ScTiN2 in R-3m, #166 (spin-orbit: if heavy) was studied in phonons alone in r2SCAN, at 300 K, where its resistivity due to phonon scattering at 300 K, calculated with the r2SCAN functional and any correction for spin-orbit interaction equals 15.26 μΩ-cm and its electron MFP at 300 K (r²SCAN, incl. SOC correction if any) equals 6.8 nm.
Within Boltzmann equation in PET-MAD, on a structure that the potential relaxed and DFT didn't, Cs4Mg7In2Sn2Sb12 in P23, #195 (temperature: 300) is found to have a mean lattice thermal conductivity κ_L at 300 K (BTE, machine learning potential) of 0.20 W/(m·K), a lattice thermal conductivity along the most conductive direction at 300 K from the Boltzmann transport equation with a machine-learned potential of 0.20 W/(m·K), a smallest principal value of the MLIP-based BTE lattice thermal conductivity tensor at 300 K of 0.20 W/(m·K), a ratio of κ_L along the most conductive direction to that along the least conductive at 300 K (Boltzmann transport, ML interatomic potential) of 1.00, a MLIP-BTE average κ_lat at 300 K with no isotope scattering of 0.20 W/(m·K) and an average phonon linewidth as a percentage of frequency at 300 K from a BTE calculation with a machine learning potential (MLP) of 7.44 %.
In the lab, CrP (Pnma) shows a density of 5.49 g/cm³ (X-ray). CrP in P-6m2, #187 was studied in r2SCAN meta-GGA, where its mass per unit volume equals 5.69 g/cc, its energy relative to competing phases equals 185 meV atom⁻¹, its cohesive energy of the solid equals 3.82 eV per atom and its electronic density of states at the Fermi level N(E_F) equals 0.47 per eV per atom.
Within r2SCAN+rVV10, AgScS2 in Fd-3m, #227 is found to have an energy relative to competing phases of 30 meV atom⁻¹.
Cr20O29S in C2 was studied in r2SCAN+U, where its bulk modulus K equals 223 GPa.
Rb3BaYZrSb4 in P1, #1 was studied in an independent-particle absorption spectrum (r2SCAN, shifted to HSE06's gap), where its computed offset of the absorption edge above E_g equals 0.18 eV.
Tm3S4 in Cmmm, #65 was studied in r2SCAN+rVV10, where its width of the transparency window above the lowest plasmon equals 1.61 eV, its width of the photon-energy range with indefinite permittivity equals 0.27 eV, its C* equals 14, its CIE L* equals 38, its color coordinate a* equals -4 and its b* color value (+ yellow, − blue) equals -13.
a (101)-oriented TiMoC2 surface in C2/m, #12 was studied in r2SCAN meta-GGA, where its WF equals 3.95 eV.
As measured, AgCl (phase not stated) has an electronic permittivity of 4 (from n squared). AgCl in P6_3/mmc, #194 was studied in r2SCAN meta-GGA, where its ion-clamped dielectric constant equals 3.73, its frequency of the lowest-lying optic mode at the zone centre equals 32 cm⁻¹, its frequency of the highest optical mode at the Γ point (LO–TO splitting included) equals 195 cm⁻¹ and its average frequency of the IR-active modes equals 92 cm⁻¹.
Within r2SCAN+rVV10, ordered Hg0.375Zn0.625Se in P-4, #81 is found to have a mass per unit volume of 6.57 g/cc, an energy relative to competing phases of 18 meV atom⁻¹ and a cohesive energy of the solid of 2.61 eV per atom.
Within r2SCAN meta-GGA, Nb2VMoSe6 in P6_3/mcm, #193 is found to have a mass per unit volume of 6.50 g/cc and a cohesive energy of the solid of 4.79 eV per atom.
CaLu2O4 in Pnma, #62 was studied in G0W0 with the Bethe-Salpeter equation (from r2SCAN), where its computed optical gap E_opt from G_0W_0 plus the Bethe-Salpeter equation equals 5.70 eV, its lowest direct excitonic transition energy from G₀W₀ and the Bethe–Salpeter equation equals 5.70 eV and its computed exciton binding energy included in the optical gap equals 0.46 eV.
Within r2SCAN meta-GGA, TaBO4 in I41/amd (temperature: 300) is found to have a κ_ph ∥ c (300 K, BTE, r2SCAN) of 52.07 W/(m·K) and a r2SCAN-calculated κ_ph/CLTE at T = 300 K of 15.06 MW/m.
SrCaMg4BiSb3 in P2_1/m, #11 was studied in r2SCAN meta-GGA, where its formation energy per atom equals -0.75 eV per atom.
Cu2TaNb3O11 in P-1, #2 was studied in r2SCAN+U, where its shear modulus G equals 53.1 GPa and its tensile modulus equals 144 GPa.
Ta2Re4B3 in Ima2, #46 was studied in r2SCAN+rVV10, where its shear modulus G equals 164 GPa and its tensile modulus equals 426 GPa.
PbCdTe2 in I-42d was studied in r2SCAN meta-GGA, where its magnetic moment equals 0.00 μB per atom.
Within r2SCAN+U, Cm7Mo7O30 in R-3 is found to have a cell volume per atom of 12.6 A^3/atom.
Within r2SCAN meta-GGA, Li3MgNiO2F3 in I4mm, #107 is found to have a magnetic moment of 0.00 μB per atom.
Within Boltzmann equation in the hybrid HSE06, LuCuO3 in Pnma, #62 is found to have a relative weight of the Wigner coherence term in κ_lat at 300 K (BTE with the HSE06 hybrid functional) of 4.71 %, a highest-to-lowest directional ratio of lattice thermal conductivity κ_l at 300 K obtained by solving the BTE with HSE06 of 2.41, a κ_L along the lowest-κ direction at 300 K (HSE06, BTE) of 4.02 W/(m·K), a mean relative phonon linewidth at 300 K (HSE06) of 1.6 % and a directionally averaged HSE06 κ_L at 300 K of 6.4 W/(m·K).
Within r2SCAN meta-GGA, Ac3NbO7 in Cmm2, #35 is found to have a formation energy per atom of -3.50 eV per atom.
CaTiVCo2Sb3 in P3m1, #156 (temperature: 300) was studied in r2SCAN meta-GGA, where its κ_ph ∥ c (300 K, BTE, r2SCAN) equals 4.26 W/(m·K).
Gd2Ti2O7 in Fd-3m was studied in HSE06, on the structure from r2SCAN, where its ion-clamped dielectric constant equals 4.99.
When LiNbO3 (rhombohedral, R3c) is measured, the formation enthalpy is -1342 kJ/mol (powder, 298 K, oxide melt solution calorimetry with thermochemical cycle). Within HSE06 hybrid DFT, LiNbO3 in P6_3, #173 is found to have a formation energy per atom of -2.59 eV per atom.
Na2PdC4 in C2/m, #12 was studied in HSE06 hybrid DFT, where its ion-clamped dielectric constant equals 4.01, its frequency of the lowest-lying optic mode at the zone centre equals 106 cm⁻¹ and its frequency of the highest optical mode at the Γ point (LO–TO splitting included) equals 2050 cm⁻¹.
The (110) surface of YMg4Cu in Cmmm was studied in r2SCAN meta-GGA, where its WF equals 3.50 eV.
CuCrS2 in P2_1/m, #11 was studied in r2SCAN+rVV10, where its bulk modulus K equals 78 GPa.
Within r2SCAN meta-GGA, ordered FeGe0.25Si0.75 in Im-3m, #229 (spin-orbit: if heavy) is found to have an electrical resistivity of a square nanowire 8 nm wide at 300 K (r2SCAN, with any SOC correction) of 54.1 μΩ-cm.
Within r2SCAN+U, a (20-1)-oriented LuCu6Ta7O22 surface in C2, #5 (remark: may be polar) is found to have a specific surface energy of 0.97 J m⁻².
BaScO3 in Pm-3m, #221 was studied in r2SCAN meta-GGA, where its maximum local magnetic moment equals 0.34 μB, its μ_0M equals 0.16 T, its magnitude of the spin polarisation of the Fermi-level density of states equals 100 % and its lowest energy among non-FM spin configurations, referenced to FM equals 24 meV per magnetic atom.
ScZr2B2N2 in R-3m was studied in optB86b-vdW, where its formation energy per atom equals -1.63 eV per atom.
a (001)-oriented ScNb5C6 surface in P4/mmm, #123 was studied in r2SCAN meta-GGA, where its specific surface energy equals 1.51 J m⁻².